Calculated properties

When Fe2As (space group P4/nmm) is calculated with rev-vdW-DF2 (remark: in its own antiferromagnetic order), the net magnetic moment is 0.00 μB/atom.
Measurements on BaB6 (Pm-3m) find a = 4.289 Å (cubic). When the barium boride BaB6 (space group Pm-3m, #221) is calculated with r2SCAN-L, the lattice constant a is 4.262 Å.
Measurements on Co3Sn2S2 (R-3m) find a volume of 15.54 Å³/atom (diffraction). We ran r2SCAN0 on shandite Co3Sn2S2 and found that its volume is 16.5 Å³/atom.
When Ti2SnC (P63/mmc) is measured, the shear modulus is 83.9 GPa, the Young's modulus is 207.4 GPa and the Poisson's ratio is 0.24. We ran r2SCAN+rVV10 on Ti2SnC MAX phase and found that its isotropic shear modulus is 103 GPa, its isotropic Young's modulus is 252 GPa, its isotropic Poisson's ratio is 0.221, its elastic constant C11 is 287 GPa, its elastic constant C12 is 88.1 GPa and its elastic constant C13 is 79.4 GPa.
When gamma-Ni2SiO4 is calculated with rev-vdW-DF2, the computed band gap is 1.14 eV.
When In4 P6 S18 (space group P21/c, #14) (r2SCAN+rVV10 optimized structure) is calculated with r2SCANh, the computed least direct gap is 2.63 eV.
Measurements on Ga1 S9 Sb1 Sm4 (Aea2) find a volume of 22.52 Å³/atom (293 K, diffraction). We ran vdW-DF-cx on Ga1 S9 Sb1 Sm4 (space group Aea2, #41) and found that its volume is 22.2 Å³/atom.
We ran PBE+D3 on the barium zinc tungsten oxide Ba2ZnWO6 (space group Fm-3m, #225) and found that its computed band gap is 3.05 eV.
In the lab, Eu1 Ge1 K1 S4 (P21) shows a band gap of 1.71 eV (monoclinic). When Eu1 Ge1 K1 S4 (space group P21, #4) is calculated with vdW-DF-cx, the computed band gap is 0.00 eV.
When Ca1 N2 Si1 (space group Pbca, #61) is calculated with DFT-PBE, the formation energy is -1.20 eV/atom.
As measured, TiRh3 (Pm-3m) has a volume of 13.96 Å³/atom (diffraction). When L12 TiRh3 is calculated with DFT-PBEsol, the volume is 13.7 Å³/atom.
We ran hybrid DFT (HSE06) on orthorhombic Bi2S3 (remark: the highest of several in any direction) and found that its LO phonon at Γ is 315 cm⁻¹.
When Heusler Pd2TiSn (space group Fm-3m) is calculated with revPBE+D3, the volume is 15.9 Å³/atom.
In the lab, Ca2AlNbO6 (P21/c) shows a = 5.374, b = 5.414 Å (X-ray powder diffraction, on the paper's own axes). When the calcium aluminum niobium oxide Ca2AlNbO6 (space group P21/c, #14) is calculated with r2SCAN+D3, the lattice constant a is 5.342 Å, the lattice constant b is 5.408 Å, the lattice constant c is 9.266 Å and the cell angle β is 125.07 degrees.
When HgIn2Te4 (I-4) is measured, the volume is 33.81 Å³/atom (diffraction). When defect stannite HgIn2Te4 (r2SCAN+rVV10 optimized structure) is calculated with AFQMC (remark: in a supercell of 7 atoms, carried to the infinite crystal by the RPA), the volume is 34.7 Å³/atom.
Experimentally, Ge1 K4 P4 S12 (monoclinic) has a band gap of 3.0 eV (single crystal). We ran DFT-PBEsol on Ge1 K4 P4 S12 (space group C2/c, #15) and found that its computed band gap is 2.05 eV.
When YAlO3 (Pnma) is measured, a = 3.68 Å (perovskite, pseudocubic one-formula cell, on the paper's own axes). We ran r2SCAN+D4 on orthorhombic YAlO3 and found that its lattice constant a is 5.311 Å, its lattice constant b is 7.361 Å and its lattice constant c is 5.170 Å.
When Ba3V2O8 (R-3m) is measured, the volume is 15.70 Å³/atom (diffraction). When gurimite (Ba3V2O8) is calculated with BLYP, the volume is 17.0 Å³/atom.
In the lab, RbBr (Fm-3m) shows a bulk modulus of 13.016 GPa (isothermal). When rock-salt RbBr (space group Fm-3m, #225) is calculated with PBEsol, Reuss's bound at 300 K, on the crystal relaxed again in that, the bulk modulus is 12 GPa.
When kagome Fe3Sn2 is calculated with revPBE+D3, the formation energy is -0.05 eV/atom.
We ran PBE0 on Y5Si3 (space group P63/mcm) and found that its formation energy is -0.81 eV/atom.
When the cesium gadolinium mercury selenide CsGdHgSe3 (space group Cmcm, #63) is calculated with revPBE+D3 (remark: in its own antiferromagnetic order), the net magnetic moment is 0.00 μB/atom.
In experiments on Ag2 Ge1 S3 (Cmc21), the optical gap is 2.04 eV (extrapolated as for an indirect gap, at an unstated temperature, by diffuse reflectance, on a polycrystalline sample). When Ag2 Ge1 S3 (space group Cmc21, #36) (using the r²SCAN-relaxed structure) is calculated with PBE0, the computed band gap is 2.30 eV.
We ran r2SCAN+D3 on wolframite-type MgMoO4 (space group P2/c, #13) and found that its electronic permittivity is 4.51.